DFT results

According to GGA-PBEsol, AuIn2 (space group Fm-3m) has a cell volume per atom of 23.2 A^3/atom. Measurements on it find a volume of 22.91 Å³/atom (diffraction).